Simulation summary

cubic scandium nitride; vdW-DF; E_form: -2.22 eV/atom; vs experiment: formation enthalpy -75 kcal/mol (298 K)
orthorhombic Nb2Ag (No. 65); GGA-PBEsol; E_form: 0.21 eV/atom
In5BAlP7 (R3m); PET-MAD-S 1.6 (machine-learned potential); E_form: -0.24 eV/atom
tetragonal TaPtNi2 (No. 123); AM05; E_form: -0.39 eV/atom
Cs3Au2I (C2/c); GGA-PBEsol; E_form: -0.65 eV/atom
monoclinic Ta3SnC4 (No. 6); WC (remark: doubtful: it includes the strain energy of another functional's geometry); E_form: 0.53 eV/atom
orthorhombic Ta2W6NbMo (No. 38); MACE-MPA-0 (machine-learned potential); E_form: -0.07 eV/atom
Bi2SbTe3 (P-3m1); vdW-DF2 (remark: doubtful: it includes the strain energy of another functional's geometry); E_form: -0.10 eV/atom
tetragonal Sc8Si (No. 139); HSE; E_form: -0.09 eV/atom
monoclinic TiPt2Al5 (No. 10); rMS-RPBEl; E_form: -0.58 eV/atom
trigonal ordered WVS0.5Te3.5 (No. 156); r2SCAN+rVV10; E_form: -0.31 eV/atom
tetragonal UAgSb2 (No. 129); r²SCAN; E_form: -0.47 eV/atom
triclinic C4H5N3Se5 (No. 2); rVV10 (remark: doubtful: the cell isn't fully relaxed); E_form: 0.19 eV/atom
orthorhombic ordered Mg0.4Cd0.4Zn0.2Se (No. 44); PET-MAD-S 1.6 (machine-learned potential); E_form: -1.06 eV/atom
rhombohedral ordered SnHgSe0.5Te1.5 (No. 166); PET-MAD-S 1.6 (machine-learned potential); E_form: -0.19 eV/atom
hexagonal CeZnGe (No. 194); SevenNet-l3i5 (machine-learned potential); E_form: -0.57 eV/atom
trigonal In3Ga2BN6 (No. 156); PET-OMAD-S (machine-learned potential); E_form: -0.10 eV/atom
triclinic HgAlBr4 (No. 2); HSE06+D3(BJ) (remark: doubtful: it includes the strain energy of another functional's geometry); E_form: -1.18 eV/atom
orthorhombic CoAlY (No. 62); optPBE-vdW (remark: doubtful: it includes the strain energy of another functional's geometry); E_form: -0.48 eV/atom
Ta6VCrMn8 (I4/mmm); r²SCAN; E_form: -0.03 eV/atom
Cu3Au-type ZrPt3; OFR2; E_form: -1.06 eV/atom; vs experiment: ZrPt3 (P63/mmc): formation enthalpy -552 kJ/mol (298 K)
Ag9Li (P4/m); r²SCAN; E_form: -0.05 eV/atom
KBi2NbSe6 (C2/m); SevenNet-l3i5 (machine-learned potential); E_form: -0.61 eV/atom
tetragonal TiNi6Ga (No. 123); HSE (remark: doubtful: it includes the strain energy of another functional's geometry); E_form: -0.35 eV/atom
monoclinic Pt2CuAl (No. 10); MACE-MPA-0 (machine-learned potential); E_form: -0.53 eV/atom
monoclinic Sr2CaRhS6 (No. 14); r2SCAN+rVV10; E_form: -1.52 eV/atom
ZrTa3C2 (C2/m); GGA-PBEsol; E_form: -0.61 eV/atom
tetragonal uranium diantimonide (USb2) (No. 129); r²SCAN; E_form: -0.44 eV/atom; vs experiment: formation enthalpy -175.7 kJ/mol (298.15 K, National Bureau of Standards evaluation of thermochemical data)
orthorhombic ordered CdSn0.5Ge0.5As2 (No. 39); PET-OMat-S (machine-learned potential); E_form: -0.07 eV/atom
tetragonal Ti2WCr3 (No. 123); GGA-PBEsol; E_form: 0.03 eV/atom
monoclinic Ru2Pt2PdMn2Ni (No. 12); r²SCAN (remark: doubtful); E_form: -0.13 eV/atom
gamma-Nb4N3; GGA-PBEsol; E_form: -1.21 eV/atom